Within SevenNet-l3i5 (machine-learned potential), hexagonal TaSTe (P-6m2) (remark: doubtful: it includes the strain energy of another functional's geometry) is found to have a formation energy of -0.61 eV per atom. Within r2SCAN, orthorhombic Ta3WC4 (Pmmm) is found to have a volume of 11.0 Å³ per atom. Within PBEsol, monoclinic Na3F2Cl (C2/m) is found to have a shear modulus (Hill average) of 14.89 GPa, a Young's modulus (Hill average) of 39.01 GPa, a highest zone-centre vibration of the computed cell of 273.5 cm⁻¹, an energy relative to the Immm order of -7.650 meV/atom, a Poisson's ratio (Hill average) of 0.310 and a longitudinal speed of sound in a polycrystal of 4.634 km/s. Within revPBE, trigonal Sc2InN3 (P-3m1) (external pressure of 4.5 GPa) is found to have a volume of 12.0 Å³ per atom. Al2AsSb (R3m) was studied in PBEsol, where its formation energy equals -0.23 eV per atom. Within PBE, hexagonal CrAl5 (P6322) (biaxial ε∥ = -1.5%, (0001) plane) is found to have a density of states within about 0.4 eV of the Fermi level of 0.305 states/eV per atom, an energy relative to the unstrained cell of 5.538 meV/atom and a mean in-plane stress, positive in tension of -4.079 GPa. Within PET-OMAD-S (machine-learned potential), hexagonal MgLaTl (P-62m) (uniaxial strain ε = +1.6% along [11-20]) is found to have a volume of 27.5 Å³ per atom. In the lab, unstrained MgLaTl (P-62m) shows a volume of 28.07 Å³/atom (diffraction). Within PBE+D3(BJ), trigonal ordered WS0.75Se1.25 (P3m1) (biaxial ε∥ = +2%, (0001) plane) is found to have a strain normal to the (0001) plane of -0.700 %.